Calculated properties

Ba2ScFeO6 in Fm-3m by r2SCAN meta-GGA (remark: not the ground state) -> calculated energy gap 0.72 eV
gold indium tin antimonide (Au₂In₂SnSb) in P4̄m2, no. 115 by DFT (PBEsol) -> bulk resistivity at room temperature 20.3 micro-ohm cm
barium magnesium sulfide (BaMgS₂) in Cmcm, no. 63 by PET-OMat-S (machine-learned potential) (remark: without LO-TO splitting) -> highest Γ-point phonon frequency 392 1/cm
KLi3O2 in Pn-3m by DFT-LDA -> frequency of the highest optical mode at Γ in the computed cell 570.4 1/cm
Al₂AsSbO₈ in Cmmm, no. 65 by r2SCAN meta-GGA -> me* 0.32 mₑ
Al2NP in P-4m2 by vdW-DF3-opt2 -> formation energy per atom -0.88 eV per atom
PbFCl-type CeOBr by MACE-MPA-0 (machine-learned potential) (remark: without LO-TO splitting) -> highest Γ-point phonon frequency 358 1/cm
La-Sc-In compound LaSc₂In in P4/mmm, no. 123 by r2SCAN meta-GGA -> C13 36.20 GPa, C33 53.58 GPa, C44 47.43 GPa, νH 0.226, longitudinal sound speed in the polycrystalline material 3.956 km/s, speed of sound (shear waves, polycrystal) 2.354 km/s
lithium tellurite (Li₂TeO₃) in P321, no. 150 by r2SCAN meta-GGA (remark: doubtful) -> directionally averaged hole effective mass (harmonic mean) 2.354 mₑ
La-Pt-Hg compound La₂Pt₂Hg in Immm, no. 71 by r2SCAN meta-GGA (remark: doubtful: it relaxed to a cell whose proportions differ from the given one's by over 8%) -> θD^el 160.7 K
Sn₂Ge₇Si in P1, no. 1 by DFT (PBEsol) -> atomic volume 24.6 Å³ per atom
2H-molybdenum ditelluride, at a pressure of 2 GPa by r2SCAN+rVV10 -> lowest Γ-point phonon frequency excluding acoustic modes (imaginary reported as negative) 30.11 1/cm, isotropic average of the lattice thermal conductivity tensor at room temperature 19.05 W m-1 K-1, basal-plane (⊥ c) lattice thermal conductivity at room temperature 26.07 W m-1 K-1, lattice thermal conductivity parallel to c (300 K) 5.021 W m-1 K-1, directionally averaged lattice thermal conductivity at room temperature without isotope scattering 20.55 W m-1 K-1; vs measured: MoTe2 (P63/mmc) at ambient pressure: thermal conductivity 2.5 W/(m K) (single crystal, along c, 300 K, TDTR), thermal conductivity 19 W/(m K) (single crystal, in the basal plane, 300 K, beam-offset TDTR)
cubic perovskite SrFeO3 in Pm-3m, +3% biaxial strain in the (110) plane by HSE06 hybrid DFT -> density of states within about 0.2 eV of the Fermi energy 0.084 states/eV per atom, spin polarisation in the vicinity of the Fermi level 99.99 %, maximum local spin moment 3.690 μ_B, strain energy per atom 20.60 meV per atom, average of the two in-plane principal stresses (tension taken as positive) 9.245 GPa; vs measured: SrFeO3 (Pm-3m): ordered moment 2.96 μB (for Fe, at 2 K, by neutron diffraction, on a single crystal)
MgTe in F-43m by SOGGA11 -> static dielectric constant ε0 7.1; vs measured: MgTe (β, wurtzite, P63mc): static permittivity 6.1
Mn-Pt compound Mn₂Pt₃ in I4/mmm, no. 139 by OFR2 (remark: not the ground state) -> density of states within about 0.2 eV of the Fermi energy 0.599 states/eV per atom, spin polarisation in the vicinity of the Fermi level 31.16 %, maximum local spin moment 3.848 μ_B
GaB₂As₂Sb in I4̄m2, no. 119 by DFT (PBEsol) -> modulus of rigidity (Hill average) 72.55 GPa, Young's modulus (Voigt–Reuss–Hill average) 174.7 GPa, C11 205.0 GPa, C12 24.84 GPa, C13 61.00 GPa, C33 183.1 GPa